PBE predicts that TiPt$_3$Si$_3$Ge [Pm, #6] (uniaxial strain ∥ [010]: -1%) has a cell length a of 5.611 Å, a lattice parameter b of 3.593 Å, a lattice parameter c of 6.312 Å, a mass per unit volume of 10.31 g/cc, an average nearest-neighbor distance of 2.466 Å and a smallest first-neighbour distance of platinum of 2.421 Å.
PBE predicts that intermetallic MnCoPd$_3$Ni$_3$ [P$\bar{4}$m2, #115] ((001) plane strained biaxially by +1%) has a magnetic moment of 1.06 μ_B/atom.
PET-OMat-S (machine-learned potential) gives PdNiGeSi [P4mm] (remark: without LO-TO splitting) an ω$_{max}$(Γ) of 345 cm-1.
HSE06 gives an isolated sheet of GeBi$_2$Te$_4$ (ε$_{xx}$ = +2%, other strain components zero, x ∥ shortest lattice vector) a calculated lowest direct band-gap energy E$_{dir}$ of 1.417 eV.
PBEsol gives YAlN2 [P-4m2] a mass per unit volume of 4.309 g/cc, an average nearest-neighbor distance of 2.025 Å, a cell length a of 3.405 Å, a lattice parameter c of 4.783 Å and a ⟨d$_{NN}$⟩ (Y site, 4-fold coordination) of 2.214 Å.
PBEsol+SOC gives intermetallic TiWAl$_6$ [Cmmm, #65] a calculated electronic band gap of 0.00 eV.
PET-MAD-S 1.6 (machine-learned potential) predicts that Ag$_2$ZnSnH$_8$ (silver zinc tin hydride) [P3m1, #156] has a cell volume per atom of 14.4 Å^3/atom.
PBE predicts that bismuth-I (remark: doubtful) has an average DOS within approximately ±0.2 eV of the Fermi level of 0.079 states/eV per atom.
HSE06@PBE gives SnPbZr$_2$O$_6$ (tin lead zirconium oxide) [Pmm2, #25] (uniaxial strain ∥ [010]: +0.75%) a calculated lowest direct band-gap energy E$_{dir}$ of 2.681 eV.
PBEsol predicts that InAlBi2 [Amm2] has a cell length a of 5.411 Å, a lattice parameter b of 6.041 Å, a lattice parameter c of 6.659 Å, a mass per unit volume of 8.541 g/cc and an average nearest-neighbor distance of 3.033 Å.
PBEsol predicts that inverse perovskite Sc$_3$InN ((001) plane strained biaxially by -3%) has a softest optical mode frequency at q = 0 (negative if unstable) of 159.2 cm-1.
PET-OMat-S (machine-learned potential) gives intermetallic TaWAl$_6$ [P$\bar{6}$m2, #187] a formation energy of -0.07 eV/atom.
PBEsol predicts that TiV$_4$C$_3$ (titanium vanadium carbide) [P6$_3$/mmc, #194] (under 5 GPa pressure) has a cell volume per atom of 10.3 Å^3/atom.
LDA gives CuAu-I Ga$_{0.5}$Al$_{0.5}$As a hole eff. mass (directional harmonic avg.) of 0.109 m_0.
PBE predicts that InGaPSb [P3m1] (-2.4% biaxial strain in the (0001) plane) has a cell volume per atom of 27.1 Å^3/atom.
LDA gives TiSn$_3$S$_8$ (titanium tin sulfide) [R$\bar{3}$m, #166] ((0001) plane strained biaxially by +0.75%) a calculated electronic band gap of 0.34 eV.
PBEsol gives BC8 germanium a cell volume per atom of 21.0 Å^3/atom. In the lab, Ge (Fd-3m) shows a volume of 22.63 Å³/atom (diffraction).
HSEsol predicts that ordered Cd$_{0.5}$Hg$_{0.5}$I$_2$ [P$\bar{4}$m2, #115] has a calculated electronic band gap of 2.31 eV.
SevenNet-0+D3(BJ) (machine-learned potential) gives Li6Hf2O7 [C2/c] (+2.4% uniaxial strain along [100], other dimensions held) a strain energy of 3.864 meV/atom and a uniaxial tensile stress (negative in compression) of 4.951 GPa.
PBE gives beta-NaFeO2-type magnesium silicon nitride (uniaxial strain ∥ [100]: -2%) a d$_{max}$ from Mg to its first coordination shell of 2.131 Å and an avg. transverse strain ε$_T$ of 0.519 %.
PBEsol predicts that PtRuCuAl [Pmmm] (at 9 GPa) has a cell length a of 3.080 Å, a lattice parameter b of 4.073 Å, a lattice parameter c of 4.050 Å, a mass per unit volume of 12.64 g/cc, an average nearest-neighbor distance of 2.544 Å and a ⟨d$_{NN}$⟩ (Ru site, 12-fold coordination) of 2.656 Å.
r2SCAN gives KCrSnO$_4$ (potassium chromium tin oxide) [Cc, #9] a magnetic moment of 0.00 μ_B/atom.
PBE gives ordered NaBiTe$_{1.5}$Se$_{0.5}$ [Imm2, #44] a formation energy of -0.53 eV/atom.
rev-vdW-DF2 predicts that BaSnHf$_2$O$_6$ (barium tin hafnium oxide) [P4/mmm, #123] has a hole eff. mass (directional harmonic avg.) of 0.533 m_0.
GFN1-xTB (tight binding) predicts that ordered Si$_{0.5}$Ge$_{0.5}$C [P$\bar{6}$m2, #187] (-2.25% biaxial strain in (10$\bar{1}$0), no Poisson relaxation) has a strain energy of 11.78 meV/atom and an average in-plane stress (tensile positive) of -4.779 GPa.
HSE06@PBE predicts that ordered CdSe$_{0.5}$Te$_{0.5}$ [R3m, #160] has a calculated lowest direct band-gap energy E$_{dir}$ of 0.898 eV.
PBEsol predicts that ordered Mg$_{0.5}$Zn$_{0.5}$O [R3m, #160] (under 8 GPa pressure) (remark: without LO-TO splitting) has an ω$_{max}$(Γ) of 584 cm-1.
r2SCAN+SOC gives an isolated sheet of WSSe (-1% in-plane biaxial strain) a calculated electronic band gap of 1.63 eV.
PBE predicts that ordered Hg$_{0.5}$Zn$_{0.5}$S$_{0.5}$Se$_{0.5}$ [P3m1, #156] has a calculated electronic band gap of 0.18 eV.
PBE+D3(BJ) gives Mo2S2SeTe [P3m1] (+2% uniaxial strain along [11-20]) a cell length a of 3.264 Å, a lattice parameter c of 12.57 Å, a mass per unit volume of 6.543 g/cc, an average nearest-neighbor distance of 2.494 Å, a smallest first-neighbour distance of sulfur of 2.420 Å and a d$_{max}$ from S to its first coordination shell of 2.439 Å.
PBEsol predicts that ordered SrHf$_{0.5}$Ti$_{0.5}$O$_3$ [P4/mmm, #123] (uniaxial strain ∥ [110]: +0.5%) has a cell volume per atom of 12.9 Å^3/atom.
HSE06@PBE predicts that an isolated sheet of ordered SnS$_{0.5}$Te$_{0.5}$ (+4% in-plane biaxial strain) has a calculated lowest direct band-gap energy E$_{dir}$ of 1.101 eV.